At the r2SCAN+rVV10 level, the Sc4IrCoNi2 (11-20) surface (space group No. 166) (6.6 Å film) shows a work function of 3.91 eV.
At the r2SCAN+rVV10 level, orthorhombic SiS2 (space group Ibam) shows a lattice parameter along the a axis of 5.529 angstrom, a unit cell dimension b of 9.558 angstrom and a lattice parameter c of 5.524 angstrom. Measurements on it find a = 5.564 Å (structure determination, on the paper's own axes).
At the HSE06 level, neutral antisite gold on the germanium sublattice in La2AuGe (space group No. 11) (32-atom cell, from the pure elements) (remark: doubtful: it includes the strain energy of another functional's geometry) shows an E_f of 0.27 eV.
At the PBEsol level, iron incorporated on the tin sublattice in hexagonal PtSn (1 in 16) shows a substitution energy of 2.09 eV.
At the rev-vdW-DF2 level, neutral antisite sulfur on the selenium sublattice (site 4 of 4) in W3VS4Se4 (space group No. 8) (24-atom cell) shows an electronic DOS in a window of about ±0.4 eV centered on the Fermi energy of 0.308 states/eV per atom.
At the HSEsol level, the (11-20) surface of CdHgSSe (space group P3m1) (8.5 Å film) shows an E_vac − E_CBM of 4.29 eV.
At the PBEsol level, Ni substituting for Pd in SrPdIn4 (space group P21/m) (1 in 4) shows an electronic DOS in a window of about ±0.4 eV centered on the Fermi energy of 0.394 states/eV per atom.
At the LDA level, the Cs2CaCdI6 (10-10) surface (space group No. 164) (14.3 Å film) shows an ionization potential (IP) of 5.69 eV.
At the r2SCAN+D3(BJ) level, germanium incorporated on the phosphorus sublattice (site 1 of 2) in In2Al2NP3 (space group No. 25) (1 in 12) shows a substitution energy of 2.12 eV.
At the r2SCAN level, the neutral titanium vacancy (next to 10 Si) in Ti3VGeSi7 (space group No. 3) (36-atom cell) shows an avg. 1NN radial relaxation around the defect (+ outward, − inward) of -0.054 angstrom and a max. displacement of host atoms of 0.153 angstrom.
According to HSE06, neutral antisite arsenic on the indium sublattice (site 2 of 2) in In2AlAs3 (space group No. 186) (36-atom cell, from the pure elements) (remark: doubtful: it includes the strain energy of another functional's geometry) has an E_f of 2.01 eV.
At the r2SCAN level, the Be2Hf (11-20) surface (space group No. 191) (7.5 Å film) shows an E_surf of 2.75 J m-2.
According to PBEsol+DMFT, Co3PdN (space group No. 221) has a largest paramagnetic-state d-shell local moment at long times of 1.085 μB and a max. d-shell μ_inst of 1.701 μB.
At the r2SCAN+rVV10 level, FeTa2S6 (space group No. 12) shows a lattice parameter along the a axis of 12.09 angstrom, a unit cell dimension b of 3.288 angstrom, a lattice parameter c of 9.896 angstrom, a mass per unit volume of 5.854 g/cm³, a mean nearest-neighbor separation of 2.352 angstrom and a lattice parameter β (conventional cell) of 118.3 °.
At the r2SCAN level, V3W2Mo3 (space group No. 71) shows a cell volume per atom of 14.7 Å³ per atom.
According to mBEEF, the Rh2Pt (100) surface (space group No. 139) (6.8 Å film) (remark: doubtful: it includes the strain energy of another functional's geometry) has an E_surf of 2.25 J m-2.
At the ωB97X level, the neutral nitrogen vacancy (site 1 of 4) in Mg2SnSiN4 (space group No. 4) (32-atom cell) shows a computed gap between the highest occupied and lowest unoccupied levels of 5.129 eV, a net spin magnetisation per cell of 1 μB and a largest local spin magnetic moment μ_spin of 0.196 μB.
At the r2SCAN level, Sb substituting for Zn in chalcopyrite ZnSiP2 (space group I-42d) (1 in 10) shows a substitution energy of 3.96 eV.
According to PBEsol, AgCdHgAlTe4 (space group No. 82) has a formation energy per atom of -0.28 eV per atom.
According to r2SCAN, a neutral Nb-on-Ga antisite in Nb2MoGa2 (space group P4/mbm) (30-atom cell) has an avg. 1NN radial relaxation around the defect (+ outward, − inward) of 0.070 angstrom and a max. displacement of host atoms of 0.193 angstrom.
According to r2SCAN, Ti3MoAl2 (space group P-3m1) has an electronic DOS in a window of about ±0.2 eV centered on the Fermi energy of 0.395 states/eV per atom.
According to r2SCAN, RbKMg6Cd2P6 (space group No. 42) (remark: doubtful) has a hole effective mass (harmonic mean over directions) of 0.691 m₀.
According to r2SCAN+rVV10, Ta substituting for Ti in TiIrGe (space group P63/mmc) (1 in 12) has a substitution energy of 0.93 eV.
At the r2SCAN-L level, gallium incorporated on the zinc sublattice (next to 4 Ru and 8 Zn) in RuAg2Zn5 (space group No. 12) (1 in 20) (remark: doubtful: the average over energy may be far from the value at the Fermi level itself, and can even change the other way) shows an electronic DOS in a window of about ±0.4 eV centered on the Fermi energy of 0.367 states/eV per atom.
At the HSE06 level, La2Zr2O5Te2 (space group No. 139) shows a formation energy per atom of -3.05 eV per atom.
According to PBEsol+D3(BJ), In3Au2Sb5 (space group No. 12) has an electronic DOS in a window of about ±0.4 eV centered on the Fermi energy of 0.529 states/eV per atom.
At the r2SCAN level, phosphorus incorporated on the copper sublattice in Ba2CuO3 (space group No. 71) (20% P) shows a lattice parameter along the a axis of 3.894 angstrom, a unit cell dimension b of 4.137 angstrom, a lattice parameter c of 13.51 angstrom, a doped-site bond distance d_avg, averaged over the 4 nearest neighbours of 1.542 angstrom and a ΔV_atom/V_atom of 6.524 %.
At the DD-r2SCANH level, sulfur incorporated on the iodine sublattice in BaH4O2I2 (space group No. 15) (1 in 8) (remark: doubtful) shows a computed widest DOS gap near the Fermi level EF of 3.444 eV.
According to HSE06, a (111) film of Y2Ni6B (about 9 Å thick (on the ordered crystal's own axes)) has a work function of 3.67 eV.
According to SCAN, Cd18Se6Te11S (space group No. 157) has a computed widest DOS gap near the Fermi level EF of 0.582 eV and a computed gap between the highest occupied and lowest unoccupied levels of 0.582 eV.
According to LDA, bismuth incorporated on the sulfur sublattice (site 2 of 3) in monoclinic digallium trisulfide (space group No. 9) (1 in 18) (remark: doubtful: it includes the strain energy of another functional's geometry) has a substitution energy of 2.34 eV.
At the r2SCAN+SOC level, the dihafnium selenide (10-10) surface (space group No. 194) (11.8 Å film) shows an electronic DOS in a window of about ±0.2 eV centered on the Fermi energy of 0.687 states/eV per atom.